HSE gives HgSb2Se2Cl2 (C2/m) (+2.4% biaxial strain in the (001) plane, other dimensions held) a computed minimum vertical band gap of 1.630 eV. evGW@r2SCAN predicts that Ca4N2ClI (P-6m2) has a computed minimum vertical band gap of 4.203 eV. DD-r2SCANH+SOC predicts that CsInS2 (C2/c) (on the lattice of CsGaS2) has a computed minimum vertical band gap of 4.637 eV. HSE06+D3 gives AlGaSSe2 (R3m) a computed minimum vertical band gap of 2.648 eV. HSE predicts that Al4NP3 (Amm2) (+1.5% biaxial strain in the (001) plane) has a computed minimum vertical band gap of 0.309 eV. GGA-PBEsol predicts that SnGe2O6 (Ima2) (on the lattice of SnSi2O6) has a computed minimum vertical band gap of 2.493 eV. HSE gives Ca2NH (R3m) a computed minimum vertical band gap of 3.031 eV. HISS predicts that RhAlF6 (R-3) has a computed minimum vertical band gap of 5.687 eV and a hole conductivity effective mass (directional harmonic mean) of 3.903 m_0. rSCAN gives CsAuMgTe2 (Cmme) (+3% biaxial strain in the (010) plane) a computed minimum vertical band gap of 2.809 eV. r2SCAN+SOC predicts that LiCu2SbS4 (I-42m) (on the lattice of LiCu2BiS4) has a computed minimum vertical band gap of 0.226 eV. TASK predicts that Mg2CdZnO4 (Pmmm) has a computed minimum vertical band gap of 2.518 eV. r²SCAN predicts that LiAg4Cl5 (I4/m) has a computed minimum vertical band gap of 2.557 eV. r2SCANh predicts that InCu2PSe4 (I-42m) has a computed minimum vertical band gap of 0.877 eV. GW (G₀W₀@r2SCAN) gives CaO2 (C2/c) (-4.5% biaxial strain in the (001) plane, other dimensions held) a computed minimum vertical band gap of 6.334 eV. DD-PBE0 predicts that AlSiTe (R-3m) has a computed minimum vertical band gap of 1.889 eV. HSE predicts that Sc4Se3STe2 (C2) has a computed minimum vertical band gap of 1.895 eV. GGA-PBEsol gives K2TiO3 (Imm2) a computed minimum vertical band gap of 3.325 eV. rev-vdW-DF2 gives Ag3TaSSe3 (R3m) (-2.25% biaxial strain in the (0001) plane) a computed minimum vertical band gap of 2.054 eV. SCAN+rVV10 predicts that InGa4Al3As8 (R3m) has a computed minimum vertical band gap of 0.585 eV. HSE predicts that AlB5N6 (P3m1) (+2.25% biaxial strain in the (0001) plane) has a computed minimum vertical band gap of 6.800 eV. HSE predicts that Cs2SeI4 (I4/mmm) (-1.5% biaxial strain in the (001) plane) has a computed minimum vertical band gap of 2.379 eV. LDA (VWN)+SOC gives ZrTeS4 (P2/m) a computed minimum vertical band gap of 0.973 eV. evGW0@r2SCAN gives Pb2Hg3Te5 (I-4m2) a computed minimum vertical band gap of 1.065 eV. r²SCAN predicts that BaGa2As2O7 (R32) has a computed minimum vertical band gap of 4.633 eV. r2SCAN0 gives LiZnPS4 (I-4) a computed minimum vertical band gap of 5.286 eV. GGA-PBEsol gives SrAl4O7 (C2/c) (-1% biaxial strain in the (001) plane) a computed minimum vertical band gap of 3.890 eV. Experimentally, SrAl4O7 (C2/c) has an optical gap of 5.11 eV (powder, doped with 15% Dy3+, combustion synthesis, UV absorption). DD-PBE0+SOC gives kesterite Cu2ZnGeS4 (I-4) (+3% biaxial strain in the (100) plane, other dimensions held) a computed minimum vertical band gap of 1.423 eV. In the lab, unstrained Cu2ZnGeS4 (I-4) shows a band gap of 2.25 eV (single crystal, spectroscopic ellipsometry at room temperature). HSE06+D3 gives Mo2WSe6 (Cm) (at 0.5 GPa) a computed minimum vertical band gap of 1.682 eV. HSE06+D3(BJ) gives Hf2TiSe6 (R-3) (+1.5% biaxial strain in the (0001) plane) a computed minimum vertical band gap of 1.166 eV, a strain energy Es of 4.835 meV per atom and a ⟨σ∥⟩ (tension positive) of 2.228 GPa. HSE gives SrSiN2 (Cmce) a computed minimum vertical band gap of 3.939 eV. In experiments on SrSiN2 (P21/c), the optical gap is 4.2 eV (roughly, at an unstated temperature). mBEEF gives Ga2Al4AsSb5 (P3m1) a computed minimum vertical band gap of 0.698 eV. HSE predicts that Na3MoO3F3 (R3) (-1.5% biaxial strain in the (0001) plane) has a computed minimum vertical band gap of 5.784 eV.